| formula | space group | method | mean atomic volume [Å3/atom] | measured |
|---|---|---|---|---|
| perovskite BaSnO3 | - | r2SCAN+rVV10 | 14.0 | volume = 13.87 Å³/atom (diffraction) |
| K2PtI2F2 | Immm | DFT (r2SCAN) | 29.5 | - |
| Rb2Pd3Te4 | Fmmm | DFT (r2SCAN) | 32.2 | - |
| Hf3Co2RhSn3 | P-62m | DFT (r2SCAN) | 17.9 | - |
| Co5O6 | C2/m | r2SCAN+U+rVV10 | 9.8 | - |
| ReCl4 | Cmce | r2SCAN+rVV10 | 22.8 | - |
| NaB3CN2 | Cmcm | DFT (r2SCAN) | 11.2 | - |
| CaCdZn | Pnma | DFT (r2SCAN) | 23.4 | - |
| NaAlCrF6 | Pc | PBE+U | 12.4 | - |
| CeVGe3 | P63/mmc | DFT (r2SCAN) | 18.7 | - |
| CsCoI4 | P-1 | r2SCAN+U+rVV10 | 41.6 | - |
| Ag3Mg2F7 | I4/mmm | DFT (r2SCAN) | 12.7 | - |